Simulation summary

At the r2SCAN level, Cr₃MnB₂ in Fmm2 shows a largest local moment of 2.20 Bohr magnetons, a net magnetization of 0.31 T and an absolute value of the spin polarization at EF of 16 %.

According to r2SCAN, Ti₈InPb in P4/m has a largest local moment of 0.60 Bohr magnetons, a net magnetization of 0.00 T, an absolute value of the spin polarization at EF of 0.0 % and an energy gain of the FM state over the most stable alternative spin configuration of -3.4 meV per magnetic atom.

According to r2SCAN, Mn₂ZnGe in I4/mmm has a largest local moment of 3.51 Bohr magnetons, a net magnetization of 0.00 T, an absolute value of the spin polarization at EF of 0.0 % and an energy gain of the FM state over the most stable alternative spin configuration of -87.4 meV per magnetic atom.

At the r2SCAN level, Sr₂La₂Cr₃MoO₁₂ in C2/m shows a largest local moment of 2.30 Bohr magnetons, a net magnetization of 0.10 T and an energy gain of the FM state over the most stable alternative spin configuration of -70 meV per magnetic atom.

At the r2SCAN level, Cs₂HgPdF₆ in P4/mmm shows a largest local moment of 1.30 Bohr magnetons, a net magnetization of 0.00 T and an energy gain of the FM state over the most stable alternative spin configuration of -148 meV per magnetic atom.

At the PBE+U level, orthorhombic perovskite LaMnO₃ shows a largest local moment of 3.41 Bohr magnetons, a net magnetization of 0.73 T and an energy gain of the FM state over the most stable alternative spin configuration of 7 meV per magnetic atom. As measured, it has an ordered moment of 3.7 μB (orthorhombic, for Mn, 4.2 K).

At the r²SCAN+U level, Mn₃O₂(PO₄)₂ in P1̄ (remark: the magnetic order is undecided) shows a largest local moment of 3.34 Bohr magnetons, a net magnetization of 0.00 T and an energy gain of the FM state over the most stable alternative spin configuration of -20 meV per magnetic atom.

According to r2SCAN, orthorhombic SmTiO₃ (remark: 4f moments left out; the magnetic order is undecided) has a largest local moment of 0.65 Bohr magnetons, a net magnetization of 0.20 T and an energy gain of the FM state over the most stable alternative spin configuration of 8 meV per magnetic atom.

According to r2SCAN, CaEuPt2 in Cmcm has a largest local moment of 6.65 Bohr magnetons, a net magnetization of 0.00 T, an absolute value of the spin polarization at EF of 0.0 % and an energy gain of the FM state over the most stable alternative spin configuration of -2 meV per magnetic atom.

At the r2SCAN level, Na₂GdO₂(O₂) in Pmmm (remark: the magnetic order is undecided) shows a largest local moment of 6.84 Bohr magnetons, a net magnetization of 0.69 T, an absolute value of the spin polarization at EF of 100 % and an energy gain of the FM state over the most stable alternative spin configuration of 0.0 meV per magnetic atom.

According to r²SCAN+U, double perovskite Sr₂FeSbO₆ in P2₁/c has a largest local moment of 4.01 Bohr magnetons, a net magnetization of 0.00 T and an energy gain of the FM state over the most stable alternative spin configuration of -42 meV per magnetic atom.

At the r2SCAN level, SrCoMnThO₆ in P1̄ shows a largest local moment of 2.66 Bohr magnetons, a net magnetization of 0.60 T and an energy gain of the FM state over the most stable alternative spin configuration of 6 meV per magnetic atom.

According to r2SCAN, CuAuO₂ in R3̄m (remark: the magnetic order is undecided) has a largest local moment of 0.91 Bohr magnetons and an absolute value of the spin polarization at EF of 13 %.

At the r²SCAN+U level, NaFeCrO₅ in P2₁ shows a largest local moment of 3.69 Bohr magnetons, a net magnetization of 0.00 T and an energy gain of the FM state over the most stable alternative spin configuration of -248.6 meV per magnetic atom.

According to PBE, Rb2MnI6 in Fm-3m has a largest local moment of 3.22 Bohr magnetons, a net magnetization of 0.00 T and an energy gain of the FM state over the most stable alternative spin configuration of -5.5 meV per magnetic atom.

At the r2SCAN level, Ba4Fe3SnO12 in Im-3 shows a largest local moment of 3.07 Bohr magnetons, a net magnetization of 0.54 T, an absolute value of the spin polarization at EF of 100 % and an energy gain of the FM state over the most stable alternative spin configuration of 10 meV per magnetic atom.

At the PBE level, Eu₂OsIr₃Si₄ in P4̄m2 shows a largest local moment of 6.61 Bohr magnetons, a net magnetization of 0.00 T, an absolute value of the spin polarization at EF of 0.0 % and an energy gain of the FM state over the most stable alternative spin configuration of -1 meV per magnetic atom.

At the r²SCAN+U+rVV10 level, Cr₄Ge₃F₂₄ in R3̄ shows a largest local moment of 2.40 Bohr magnetons, a net magnetization of 0.20 T and an energy gain of the FM state over the most stable alternative spin configuration of -3 meV per magnetic atom.

At the r2SCAN level, GdLuOsPt in F4̄3m shows a largest local moment of 7.06 Bohr magnetons, a net magnetization of 1.02 T, an absolute value of the spin polarization at EF of 9 % and an energy gain of the FM state over the most stable alternative spin configuration of 10 meV per magnetic atom.

At the r2SCAN level, Ti₃FeB₅ in P3̄m1 (remark: the magnetic order is undecided) shows a largest local moment of 2.88 Bohr magnetons, a net magnetization of 0.00 T, an absolute value of the spin polarization at EF of 0.0 % and an energy gain of the FM state over the most stable alternative spin configuration of -1 meV per magnetic atom.

According to r²SCAN+U, NaLiFe2O4 in Cm has a largest local moment of 4.00 Bohr magnetons, a net magnetization of 0.00 T and an energy gain of the FM state over the most stable alternative spin configuration of -1 meV per magnetic atom.

At the r²SCAN+U level, BaSmCo2O5 in P4/mmm (remark: 4f moments left out) shows a largest local moment of 2.23 Bohr magnetons, a net magnetization of 0.00 T, an absolute value of the spin polarization at EF of 0.0 % and an energy gain of the FM state over the most stable alternative spin configuration of -36 meV per magnetic atom.

According to r²SCAN+U, FeScF₆ in R3̄ has a largest local moment of 4.12 Bohr magnetons, a net magnetization of 0.00 T and an energy gain of the FM state over the most stable alternative spin configuration of -2.1 meV per magnetic atom.

At the r2SCAN level, Ag₂FeO₂ in P3̄m1 shows a largest local moment of 3.75 Bohr magnetons, a net magnetization of 0.00 T, an absolute value of the spin polarization at EF of 0.0 % and an energy gain of the FM state over the most stable alternative spin configuration of -47 meV per magnetic atom.

At the r2SCAN level, Heusler Rh₂MnGe in Fm3̄m shows a largest local moment of 3.87 Bohr magnetons, a net magnetization of 1.06 T, an absolute value of the spin polarization at EF of 83 % and an energy gain of the FM state over the most stable alternative spin configuration of 144.5 meV per magnetic atom. When Rh2MnGe (Fm-3m) is measured, the saturation moment per atom is 1.16 μB (L2_1 Heusler).

At the r2SCAN level, RbGdPt₆B₂ in P6/mmm shows a largest local moment of 7.04 Bohr magnetons, a net magnetization of 0.00 T, an absolute value of the spin polarization at EF of 0.0 % and an energy gain of the FM state over the most stable alternative spin configuration of -1 meV per magnetic atom.

According to r2SCAN, Os2SiO4(PO4)2 in C2/c has a largest local moment of 1.23 Bohr magnetons, a net magnetization of 0.00 T and an energy gain of the FM state over the most stable alternative spin configuration of -89 meV per magnetic atom.

At the PBE level, CeScPSe in R3m shows a largest local moment of 0.75 Bohr magnetons, a net magnetization of 0.00 T, an absolute value of the spin polarization at EF of 0.0 % and an energy gain of the FM state over the most stable alternative spin configuration of -2 meV per magnetic atom.

At the r2SCAN level, SrTcAsF in P4/nmm (remark: the magnetic order is undecided) shows a largest local moment of 0.71 Bohr magnetons, a net magnetization of 0.12 T, an absolute value of the spin polarization at EF of 14 % and an energy gain of the FM state over the most stable alternative spin configuration of 0.0 meV per magnetic atom.

At the r2SCAN level, RbCuF₄ in P4/nmm shows a largest local moment of 1.09 Bohr magnetons, a net magnetization of 0.00 T and an energy gain of the FM state over the most stable alternative spin configuration of -230 meV per magnetic atom.

According to r²SCAN+rVV10, EuSe2 in I4/mcm (remark: the magnetic order is undecided) has a largest local moment of 6.79 Bohr magnetons, a net magnetization of 1.06 T, an absolute value of the spin polarization at EF of 82 % and an energy gain of the FM state over the most stable alternative spin configuration of 1 meV per magnetic atom. As measured, it has a saturation moment per atom of 2.333 μB (tetragonal, single crystal, in a saturating field, 2 K, isothermal magnetisation).

At the r²SCAN+rVV10 level, Mg2Mn2P2O in I4/mmm shows a largest local moment of 3.79 Bohr magnetons, a net magnetization of 0.00 T and an energy gain of the FM state over the most stable alternative spin configuration of -562 meV per magnetic atom.